Calculated properties

BaZn$_{6}$Si$_{2}$ (space group P4/mmm), Hg$_{\mathrm{Zn}}$ (12-fold site), 1-in-24 replacement | DFT (r2SCAN) | lattice constant a: 4.183 Å | lattice constant c: 9.357 Å | mean distance from the doped site to its 12 nearest neighbours: 2.891 Å | change in volume per atom: 1.276 %
BaSrSi(100) (space group Pnma), t$_{film}$ = 12.6 Å | HISS+SOC | calculated band gap: 0.47 eV
CuAu-type NbIr, Li$_{\mathrm{Ir}}$, 1-in-16 replacement | rMS-RPBEl | density of states within about 0.4 eV of the Fermi level: 0.754 states/eV per atom
Zr6FeGa2 (space group P-62m) | DFT (r2SCAN) | lattice constant a: 7.821 Å | lattice constant c: 3.358 Å | density: 6.933 g/cm³ | mean distance to the nearest neighbour: 2.757 Å | mean distance from Ga to its 11 nearest neighbours: 3.018 Å
LaPtSn (space group P31m), Al substituting for Sn, 1 in 9 | DFT (PBEsol) | substitution energy: 0.01 eV
Pt(311), t$_{film}$ = 9.5 Å | TM | work function: 5.51 eV [measured: Pt (Fm-3m): work function 5.65 eV (photoelectric effect and contact potential difference)]
CaSn$_{2}$Te$_{3}$(10-10) (space group P-3m1), t$_{film}$ = 3.9 Å | r2SCAN+rVV10 | surface energy: 0.50 J/m2
K$_{4}$SnPbSe$_{2}$Te$_{2}$ (space group Pm) | PET-OMAD-S (machine-learned potential) | formation energy: -0.82 eV/atom